PBE run on ordered Si0.5Sn0.5 (space group R3m), (0001) biaxial strain, ε = -1% finished: calculated lowest direct bandgap = 0.503 eV
PBE+D3(BJ) run on SnSi2O6 (space group C222), (001) biaxial strain, ε = +4.5% finished: calculated lowest direct bandgap = 3.356 eV
PBE+D3(BJ) run on MgZn2SeTe2 (space group Imm2), -0.8% biaxial strain in the (001) plane finished: calculated lowest direct bandgap = 1.472 eV
PBEsol run on ordered Si0.5Ge0.5 (space group Imm2) finished: calculated lowest direct bandgap = 1.000 eV
PBE run on ordered Hf0.25Zr0.75O2 (space group P1), under uniaxial strain of +1.5% in the [001] direction finished: calculated lowest direct bandgap = 3.787 eV
GLLB-SC run on zincite (zinc(II) oxide), under uniaxial strain of -1% in the [11-20] direction finished: calculated lowest direct bandgap = 2.215 eV; vs experiment: unstrained ZnO (P63mc): band gap = 3.4 eV (298 K)
PBE0 run on AgBiPCl (space group Pmn21), ε = +1.5% along [100], all other strain components zero finished: calculated lowest direct bandgap = 1.568 eV
r2SCAN+D3(BJ)-ATM run on ZrSi2O6 (space group C222), pressure: 3 GPa finished: calculated lowest direct bandgap = 5.879 eV
HSE06 run on yellow thallous iodide finished: calculated lowest direct bandgap = 2.500 eV; vs experiment: band gap = 2.87 eV (single crystal, 2 K, polarised reflectance)
HSE06@PBE run on lithium strontium orthosilicate (space group P3121), +1.12% [11-20]/[1-100] shear strain finished: calculated lowest direct bandgap = 6.721 eV
PBEsol run on TiSi3O8 (space group C2) finished: calculated lowest direct bandgap = 4.565 eV
r2SCAN0 run on GeTiO4 (space group Cmmm) finished: calculated lowest direct bandgap = 3.852 eV
PBE run on ZrHfO4 (space group R-3m) finished: calculated lowest direct bandgap = 3.674 eV
LAK run on yttrium orthoniobate (space group Imm2) finished: calculated lowest direct bandgap = 4.519 eV; vs experiment: YNbO4 (monoclinic fergusonite, C2/c): band gap = 4.55 eV (powder, UV-vis diffuse reflectance)
GW (G0W0 from PBEsol) run on sodium niobium oxide (space group R3m) finished: calculated lowest direct bandgap = 4.938 eV; vs experiment: NaNbO3 (Pbcm): smallest direct gap = 4.45 eV (295 K, spectroscopic ellipsometry)
PBE0 run on YLuO3 (space group R3c), under uniaxial strain of -1.5% in the [11-20] direction finished: calculated lowest direct bandgap = 6.883 eV
RPBE+SOC run on ordered Hf0.5Zr0.5Se2 (space group P-4m2), pressure: 1 GPa finished: calculated lowest direct bandgap = 0.305 eV
r2SCAN0 run on ZrSiN2O (space group P21) finished: calculated lowest direct bandgap = 5.610 eV
PBEsol run on cubic lead titanium oxide, same cell size and shape as BaTiO3 finished: calculated lowest direct bandgap = 1.661 eV
PBEsol run on SrCaPI (space group Pmm2), pressure: 4.5 GPa finished: calculated lowest direct bandgap = 1.099 eV
PBE0@PBE run on sodium biselenate (space group P21/c), same cell size and shape as NaHSO4 finished: calculated lowest direct bandgap = 6.777 eV
PBE0@PBE run on Cs2Au2I3Cl3 (space group Fmm2), under uniaxial strain of -2.4% in the [001] direction finished: calculated lowest direct bandgap = 1.942 eV
LDA run on Li2AgSb (space group Cmcm), +2.4% biaxial strain in the (001) plane finished: calculated lowest direct bandgap = 0.262 eV
rev-vdW-DF2 run on Sr2Ca2As2O (space group Cmm2), +2% biaxial strain in the (100) plane, other dimensions held finished: calculated lowest direct bandgap = 1.327 eV